Computed values

ordered MoSi0.5Ge1.5 (No. 38); HSE06 hybrid DFT; cell volume per atom 14.4 Å³ per atom
zinc-blende ZnSe (F-43m), at 2 GPa; AFQMC; cell volume per atom 22.1 Å³ per atom; vs lab value: ZnSe (F-43m) at ambient pressure: volume 22.55 Å³/atom (diffraction)
Ga2LuN3 (No. 44); r2SCAN meta-GGA; cell volume per atom 13.0 Å³ per atom
AsB4P2Sb (No. 115); GFN1-xTB (tight binding); cell volume per atom 13.3 Å³ per atom
Bi4CaMg5 (No. 164); DFT-LDA; cell volume per atom 27.5 Å³ per atom
BaCaZnTe3 (Cmcm); r2SCAN+D3(BJ); cell volume per atom 32.8 Å³ per atom
CdZnTe2 (R3m); r2SCAN meta-GGA; cell volume per atom 31.8 Å³ per atom
Br6Li2RbSb (No. 148), -1.6% (0001) biaxial strain; PET-MAD-S 1.6 (machine-learned potential); cell volume per atom 33.7 Å³ per atom